Computed values

Compound	Symmetry	System	Functional	Remark	Result	observed
H8TiAs2F6	P-3m1	-	r²SCAN+D3(BJ)	doubtful	electron effective mass m* 6.32 mₑ	-
Mn3Al2B2	Cmmm	spins alternating (001) planes	HISS	-	calculated energy gap 0.00 eV	-
CaLaZn	I4mm	-	DFT (PBEsol)	-	electronic density of states near the Fermi level (within about 0.2 eV) 0.815 states/eV per atom; average Fermi velocity 2.911 10⁵ m/s; arithmetic mean of the Voigt and Reuss shear moduli 21.38 GPa; Hill-averaged Young's modulus 52.53 GPa; C11 58.59 GPa; C12 15.68 GPa	-
HBr phase III	Cmc21	+1.2% biaxial strain in the (001) plane	r²SCAN+D3(BJ)	-	electron effective mass m* 0.39 mₑ	-
C<sub>10</sub>H<sub>10</sub>Cl<sub>2</sub>CdN<sub>6</sub>O<sub>2</sub>	P-1	-	r²SCAN+D3(BJ)	doubtful: it includes the strain energy of another functional's geometry	heat of formation -0.34 eV per atom	-
CsHg intermetallic	Pm-3m	-	DFT (r2SCAN)	-	heat of formation -0.20 eV per atom	-
Pb<sub>3</sub>Hg<sub>3</sub>S<sub>2</sub>Te<sub>4</sub>	P4mm	-	HSEsol	-	calculated energy gap 0.00 eV	-
Ag5Te2Cl	C2/m	-	mTASK	-	hole eff. mass (directional harmonic avg.) 0.557 mₑ	-
Pd<sub>7</sub>AuIn<sub>4</sub> intermetallic	P-6m2	-	AM05	doubtful: it includes the strain energy of another functional's geometry	heat of formation -0.46 eV per atom	-
Hf5Zr3Pt2Cu2	Cm	at 3 GPa	SG4	-	calculated energy gap 0.00 eV	-
C<sub>4</sub>H<sub>12</sub>Br<sub>4</sub>CuN<sub>2</sub>	C2/c	at 3 GPa	HISS	-	calculated energy gap 2.58 eV	-
h-boron nitride	P6<sub>3</sub>/mmc	-3.6% uniaxial strain along [1-100], other dimensions held	r²SCAN+rVV10	-	ΔE vs. the undeformed cell 35.48 meV/atom; applied uniaxial stress (σ > 0 for tension) -36.21 GPa	-
BeMg3TeS3	Amm2	-	PET-OMAD-S+D3(BJ) (machine-learned potential)	-	heat of formation -1.18 eV per atom	-
CaBeSbH	P3m1	-	PBEsol+D3(BJ)	-	electron effective mass m* 0.51 mₑ	-
NiCuAl<sub>2</sub> intermetallic	P4/mmm	-	PET-OMat-S (machine-learned potential)	-	average volume per atom 12.6 A^3/atom	-
InNbS3	P21/m	-0.5% biaxial strain in the (100) plane	r²SCAN+D3(BJ)	-	average volume per atom 19.4 A^3/atom	-
lanthanum yttrium lutetium oxide La<sub>3</sub>Y<sub>2</sub>LuO<sub>9</sub>	P3m1	-	DFT (PBEsol)	-	heat of formation -3.53 eV per atom	-
Pt3AuCd4	P4/mmm	-	DFT (r2SCAN)	-	electronic density of states near the Fermi level (within about 0.2 eV) 0.261 states/eV per atom	-
cesium chromium oxide Cs<sub>3</sub>CrO<sub>8</sub>	I-42m	-	SevenNet-0+D3(BJ) (machine-learned potential)	-	average volume per atom 18.0 A^3/atom	-
Mg2LaTaO6	R-3	-	SevenNet-l3i5 (machine-learned potential)	-	heat of formation -2.89 eV per atom	-
gamma-silicon nitride	-	+1.6% uniaxial strain along [110]	DFT (PBEsol)	-	electron effective mass m* 0.38 mₑ	Si3N4 (amorphous): electron mass = 0.5 m_e (film, approximate value)
KAlO2	Pbca	+0.8% biaxial strain in the (001) plane	hybrid DFT (HSE06)	-	calculated lowest direct bandgap 5.794 eV	-
Zn3Hg5Se4Te4	Cm	P1 order with 58% unlike pairs	DFT (r2SCAN)	-	heat of formation -0.36 eV per atom	-
manganese mercury carbide Mn<sub>2</sub>HgC	R-3m	-	mBEEF	doubtful: it includes the strain energy of another functional's geometry	heat of formation 0.05 eV per atom	-
Pd<sub>5</sub>Zn<sub>4</sub>Al intermetallic	P4/mmm	-	DFT (PBEsol)	-	min. optical phonon freq. at Γ (imag. as negative) 63.04 cm-1	-
C5H6O2	P21/c	at 1.5 GPa	r²SCAN+D3(BJ)	without LO-TO splitting	highest-frequency Γ mode without LO–TO splitting 3228 cm-1	-
magnesium aluminate spinel	Fd-3m	-	DFT (PBEsol)	-	hole eff. mass (directional harmonic avg.) 2.663 mₑ	-
vanadium disulfide (VS<sub>2</sub>)	P6<sub>3</sub>/mmc	-	rev-vdW-DF2	-	average volume per atom 16.5 A^3/atom	-
HfAuCu<sub>4</sub> intermetallic	F-43m	-	RPA@r²SCAN	-	heat of formation -0.25 eV per atom	-
AgPd<sub>2</sub>Zn intermetallic	P4/mmm	started as P4/mmm	optB88-vdW	-	average volume per atom 15.6 A^3/atom	-
ordered In<sub>0.4</sub>Ga<sub>0.6</sub>As<sub>0.8</sub>Sb<sub>0.2</sub>	R3m	-	PET-OMat-S (machine-learned potential)	without LO-TO splitting	highest-frequency Γ mode without LO–TO splitting 243 cm-1	-
BiNiO3	Imma	-	DFT (PBEsol)	-	electronic density of states near the Fermi level (within about 0.2 eV) 0.424 states/eV per atom; spin polarisation near the Fermi level -11.08 %; highest spin magnetic moment among all atomic sites 0.298 μB	BiNiO3 (P-1): ordered moment = 1.76 μB (for Ni, 5 K, neutron powder diffraction)